Computed values

Task: estimate the rev-vdW-DF2 result for L1₁-ordered PtCu (under an applied pressure of 3 GPa).
Answer: volume 13.7 Å³/atom

Task: estimate the PET-OMat-S (machine-learned potential) result for Cd<sub>5</sub>ZnTe<sub>3</sub>SSe<sub>2</sub> in Cm.
Answer: Hill-averaged shear modulus G<sub>H</sub> 15.06 GPa, VRH Young's modulus 40.25 GPa, ω<sub>max</sub>(Γ) of the simulation cell 258.0 cm⁻¹, excess enthalpy over a mechanical mixture of Cm Cd<sub>5</sub>ZnS<sub>4</sub>Se<sub>2</sub> and Cm Cd<sub>5</sub>ZnTe<sub>4</sub>Se<sub>2</sub> 9.327 meV/atom, Poisson's ratio (Voigt–Reuss–Hill average) 0.336 and polycrystalline longitudinal elastic wave velocity v<sub>l</sub> 3.386 km s⁻¹

Task: estimate the DFT-r2SCAN result for Ca<sub>4</sub>HgO<sub>5</sub> in I4/m (remark: doubtful).
Answer: hole eff. mass (directional harmonic avg.) 1.632 m_0

Q: What does HISS give for Tl<sub>2</sub>ZrF<sub>6</sub> in P-3m1 (under biaxial strain of +1% in the (0001) plane)?
A: The computed smallest direct gap is 6.708 eV.

Task: estimate the DFT-PBEsol result for Fe7Pt in Im-3m (on the lattice of Fe7Ni) (remark: without LO-TO splitting).
Answer: highest optical phonon frequency at Γ 374 cm⁻¹

Task: estimate the MACE-MPA-0 (machine-learned potential) result for ScZr<sub>3</sub>Ga<sub>2</sub> in P-4m2.
Answer: bulk modulus B 79 GPa

Q: What does DFT-HSE06 give for MgScHf in P3m1?
A: The volume is 23.6 Å³/atom.

Task: estimate the DFT-r2SCAN result for GeTe<sub>3</sub> in P4/mmm.
Answer: crystal density 6.314 g cm⁻³, ⟨d<sub>NN</sub>⟩ 3.101 Å, a-axis length 4.385 Å, lattice parameter c 6.230 Å and mean distance between the germanium site and the 6 closest atoms 3.105 Å

Task: estimate the BLYP result for CaInVF<sub>6</sub> in P312.
Answer: net spin moment 0.22 μB/atom

Q: What does GW (G0W0@r2SCAN) give for Sn<sub>4</sub>GeS<sub>4</sub>Se<sub>6</sub> in P3m1?
A: The computed smallest direct gap is 1.244 eV.

Q: What does GAM give for Ti<sub>6</sub>Al<sub>2</sub>C in P-62m?
A: The volume is 15.0 Å³/atom.

Task: estimate the DFT-PBEsol result for AgIn<sub>2</sub>AlF<sub>6</sub> in Fm-3m.
Answer: E<sub>f</sub> -2.24 eV per atom

Task: estimate the HSEsol result for BaCaNb<sub>2</sub>B<sub>8</sub> in Immm.
Answer: electronic DOS in a window of about ±0.4 eV centered on the Fermi energy 0.228 states/eV per atom

Task: estimate the PBEsol+D3(BJ) result for Rb<sub>2</sub>AsCl<sub>5</sub> in I4mm (remark: doubtful).
Answer: electron band mass 0.85 m_0

Task: estimate the DFT-r2SCAN result for Ta<sub>2</sub>WO<sub>8</sub> in Cm (under biaxial strain of +0.75% in the (001) plane).
Answer: volume 14.0 Å³/atom

Task: estimate the DFT-r2SCAN result for Cu3Ga3SiSe8 in P-4.
Answer: lowest zone-centre optic mode frequency (negative when imaginary) 59.90 cm⁻¹

Q: What does DFT-r2SCAN give for AgTlGeBr6 in P312 (remark: without LO-TO splitting)?
A: The highest optical phonon frequency at Γ is 199 cm⁻¹.

Task: estimate the DFT-r2SCAN result for La3Au2Zn in P4/mmm.
Answer: a-axis length 3.778 Å, lattice parameter c 11.21 Å, crystal density 9.095 g cm⁻³, ⟨d<sub>NN</sub>⟩ 3.252 Å and La–neighbour distance averaged over the 8 closest atoms 3.260 Å

Task: estimate the MACE-MPA-0 (machine-learned potential) result for Ir<sub>3</sub>PtRh<sub>4</sub> in R-3m.
Answer: Hill-averaged shear modulus G<sub>H</sub> 165.3 GPa, VRH Young's modulus 426.3 GPa, elastic constant C<sub>11</sub> 578.5 GPa, elastic constant C<sub>12</sub> 230.1 GPa, elastic constant C<sub>13</sub> 203.9 GPa and elastic constant C<sub>33</sub> 603.7 GPa

Q: What does r2SCAN+D3(BJ) give for NbSe<sub>2</sub>Cl<sub>2</sub> in C2/m?
A: The volume is 23.4 Å³/atom.
Experiment gives NbSe2Cl2 (P-1) a volume of 23.68 Å³/atom (diffraction).

Task: estimate the PET-OMat-S (machine-learned potential) result for Rh<sub>3</sub>Al<sub>5</sub> in P4mm.
Answer: volume 14.9 Å³/atom

Task: estimate the DFT (LDA) result for SrCdSn in P6<sub>3</sub>mc (remark: doubtful: it includes the strain energy of another functional's geometry).
Answer: E<sub>f</sub> -0.60 eV per atom

Task: estimate the DFT-r2SCAN result for MoW<sub>3</sub>O<sub>6</sub> in R3.
Answer: ω<sub>max</sub>(Γ) of the simulation cell 726.9 cm⁻¹ and excess enthalpy over a mechanical mixture of R-3c Mo<sub>2</sub>O<sub>3</sub> and R-3c W<sub>2</sub>O<sub>3</sub> -7.251 meV/atom

Q: What does DFT-r2SCAN give for Ti2VMoN4 in P-6m2?
A: The volume is 9.5 Å³/atom.

Q: What does r2SCAN+SOC give for PbSi2CGe2 in Cm?
A: The electronic DOS in a window of about ±0.4 eV centered on the Fermi energy is 0.051 states/eV per atom.

Task: estimate the BEEF-vdW result for Mg<sub>5</sub>HgO<sub>6</sub> in C2/m.
Answer: volume 10.7 Å³/atom

Q: What does DFT-r2SCAN give for Ti<sub>2</sub>BC in Amm2?
A: The volume is 9.8 Å³/atom.

Task: estimate the DFT-PBEsol result for Sc3ZnAl3Ge2 in P-62m (remark: without LO-TO splitting).
Answer: highest optical phonon frequency at Γ 316 cm⁻¹

Task: estimate the HISS result for NaLiS<sub>2</sub> in P-6m2.
Answer: computed VBM–CBM gap 2.20 eV

Task: estimate the DFT-PBEsol result for GeSiCSn in Cc (at 2.5 GPa).
Answer: computed VBM–CBM gap 0.00 eV

Q: What does BEEF-vdW give for AgAl<sub>3</sub> in Pmmm?
A: The electronic DOS in a window of about ±0.2 eV centered on the Fermi energy is 0.328 states/eV per atom.

Task: estimate the PET-MAD-S 1.6 (machine-learned potential) result for MgInF6 in Fm-3m (remark: without LO-TO splitting).
Answer: highest optical phonon frequency at Γ 566 cm⁻¹